Computed values

* monoclinic antimony telluroiodide (SbTeI) (space group C2/m, #12): AM05 volume per atom 39.2 Å3/atom [measured: volume 34.63 Å³/atom (diffraction)]
* brucite magnesium hydroxide (space group P3̄m1, #164): revPBE (remark: of the electrons alone, at long wavelengths) refraction index 1.51, optical anisotropy Δn 0.0267 [measured: refractive index 1.58 (brucite, at 589 nm), size of the birefringence 0.02 (brucite, at 589 nm, uniaxial positive)]
* CsGdZnTe3 (space group Cmcm): HSEsol ΔEf -1.27 eV/atom
* Zn2P2S6 (space group C2/m): vdW-DF2 volume per atom 22.3 Å3/atom